Simulation summary

With r2SCAN, we obtain for tetragonal ordered Ga0.2Al0.8Sb (I-4m2, no. 119) (remark: doubtful) a static k value of 12.4.
Calculations on Be2Zn3S3Se2 (R3m) with PBEsol yield a static k value of 8.8.
With PBEsol, we obtain for orthorhombic Na3TaS2Se2 (Fmm2, no. 42) a static k value of 11.8.
Calculations on Na2ZnGeCl6 (R3) with PBEsol yield a static k value of 8.2.
Calculations on tetragonal RbScF2Br2 (P4/mmm, no. 123) with r2SCAN yield a static k value of 7.0.
Calculations on monoclinic Cs6H4IBr (C2/m, no. 12) with r2SCAN yield a static k value of 7.6.
Calculations on orthorhombic In2Ga4AlP7 (Imm2, no. 44) ([100] axis strained uniaxially by -1%) with PBEsol (remark: doubtful) yield a static k value of 12.8.
Calculations on rhombohedral K3SbSe3 (R3m, no. 160) (lattice parameters set to K3SbTe3 values) with r2SCAN yield a static k value of 10.4.
Calculations on monoclinic Si2N2O (Cc, no. 9) with r2SCAN yield a static k value of 6.4. Measurements on Si2N2O (Cmc21) find a static permittivity of 6.17 (dielectric measurement at 1 MHz).
Calculations on MgCdZn2Se4 (R3m) with r2SCAN yield a static k value of 9.1.
Calculations on Zn2SnTe4 (I-4) with r²SCAN+D3(BJ) (remark: doubtful) yield a static k value of 12.4.
With PBEsol, we obtain for orthorhombic ordered ZnS0.4Se0.6 (Imm2, no. 44) ([010] axis strained uniaxially by -1.2%) a static k value of 9.8.
With PBEsol, we obtain for PoGa2S4 (I4/m) (+1.2% biaxial strain in the (001) plane) a static k value of 13.3.
Calculations on CsSnF2Br (Cm) (-0.75% uniaxial strain along [010]) with PBEsol yield a static k value of 13.0.
With PBEsol, we obtain for tetragonal CsLiCdTe2 (I-4m2, no. 119) a static k value of 10.9.
With PBEsol, we obtain for ZnAl2O4 spinel ([111] axis strained uniaxially by -1.5%) a static k value of 8.9. When unstrained ZnAl2O4 (spinel, Fd-3m) is measured, the static permittivity is 8.5 (ceramic, at microwave frequency).
Calculations on monoclinic NaBaBO3 (C2/m, no. 12) with r2SCAN yield a static k value of 9.9.
Calculations on AlGa2PAs2 (I-4m2) (+2% uniaxial strain along [100]) with PBEsol (remark: doubtful) yield a static k value of 13.4.
With r2SCAN, we obtain for tetragonal ordered Hf0.5Ti0.5GeO4 (I-4, no. 82) (4 GPa) a static k value of 22.1.
Calculations on cubic Mg3PBr3 (Pm-3m, no. 221) with PBEsol yield a static k value of 16.0.
Calculations on rhombohedral AgAlSe2 (R-3m, no. 166) with PBEsol yield a static k value of 11.0.
Calculations on trigonal NaSrInF6 (P312, no. 149) (2.5 GPa) with PBEsol yield a static k value of 8.3.
Calculations on rhombohedral In2Al5P3As4 (R3m, no. 160) ([0001] axis strained uniaxially by -3%) with r2SCAN yield a static k value of 10.6.
Calculations on antifluorite Mg2C ((110) biaxial strain, ε = +0.75%) with r²SCAN+D4 yield a static k value of 15.3.